First-principles data

crystal; space group; system; theory; remark; result; experiment
tetragonal Ni5Fe3; I4/mmm; -; DFT-r2SCAN; -; "density 8.69 g/cm³; energy above competing phases 5 meV/atom; cohesive energy 4.77 eV/atom; states at Fermi level 0.53 per eV per atom"; -
monoclinic W2GdRbO8; C2/c; -; r2SCAN+U; -; bulk modulus 101 GPa; -
Fe4Co3Si3; R3m; -; DFT-r2SCAN; -; net magnetic moment 1.1 μB per atom; -
LaFe3Al2; Cmmm; -; DFT-r2SCAN; -; volume 17 Å³ per atom; -
orthorhombic Sn2ZnO5; Cmcm; -; DFT-HSE06; -; net magnetic moment 0.0 μB per atom; -
cubic Al2CdSe4; Fd-3m; -; DFT-r2SCAN; -; "density 4.99 g/cm³; cohesive energy 3.54 eV/atom"; density = 5.13 g/cm³ (spinel, metastable high-pressure phase, X-ray density)
Mg2Rh4GaGe; P4/mmm; (112) surface; RPBE; on (112), next to Mg and Rh; energy of H2O's fragments side by side in RPBE -0.41 eV; -
cubic InNi4Zr; F-43m; -; DFT-r2SCAN; the magnetic order is undecided; net magnetic moment 0.0 μB per atom; -
Y3Al3Cr2O12; Ia-3d; -; DFT-r2SCAN; -; formation energy -3.4 eV per atom; -
famatinite-type In0.25Ga0.75P; I-42m; -; TASK; -; calculated excess of the least direct gap over the band gap in TASK 0.09 eV; -
cubic BiK3O3; I-43m; -; DFT-r2SCAN; -; "density 4.07 g/cm³; energy above competing phases -86 meV/atom; cohesive energy 3.43 eV/atom"; -
Bi4HgSe7; P-3m1; -; r2SCAN+rVV10; -; formation energy -0.4 eV per atom; -
tetragonal GaMg2CuS4; I-42m; -; a hybrid's calculation of manganese's light (HSE06 ΔSCF on r2SCAN+U's structure, scaled to measurement); -; energy of Mn²⁺'s emission 2.089 eV; -
tetragonal Nd2SrSe4; I-42d; -; r2SCAN+rVV10; 4f moments left out; net magnetic moment 0.0 μB per atom; -
orthorhombic GaSc2P; Cmcm; -; DFT-r2SCAN; -; net magnetic moment 0.0 μB per atom; -
rhombohedral HfZnF6; R-3; -; DFT-r2SCAN; -; formation energy -3.5 eV per atom; -
Co8AuGe8Te7; P1; -; DFT-r2SCAN; the magnetic order is undecided; "largest atomic moment 0.65 μB; magnetisation 0.03 T; size of the spin polarisation at Fermi level 89 %; lead of parallel spins over the best other order 0.0 meV per magnetic atom"; -
triclinic Ni4LaSb3O12; P1; -; r2SCAN+U+rVV10; -; "density 6.71 g/cm³; energy above competing phases 93 meV/atom"; -
monoclinic Ba2GeN; P21/c; -; DFT-r2SCAN; -; "density 4.90 g/cm³; energy above competing phases 55 meV/atom; cohesive energy 3.85 eV/atom"; -
Cr5Si3; I4/mcm; (111) surface; DFT-r2SCAN; -; surface energy 1.9 J/m²; -
cubic NiMg3O4; Pm-3m; -; r2SCAN+U (on a learned potential's structures, which DFT didn't relax again where its forces were small, with any size correction from that potential's own relaxations); here with no correction for the supercell's size; migration barrier for interstitial Cu along the easiest path 0.503 eV; -
orthorhombic Bi3Sc4Te; Cmmm; sulfur interstitial defect; r2SCAN+rVV10; -; "volume that one added S atom takes up 29.9 Å³; change of the cell's net moment with one S atom added 0.00 μB"; -
tetragonal ordered Cd0.5Zn0.5Se(112) slab; P-4m2; -; DFT-r2SCAN; -; ionization potential 6.0 eV; -
Sr2Pt3In4; P-62m; (21-30) surface; DFT-r2SCAN; -; surface energy 0.9 J/m²; -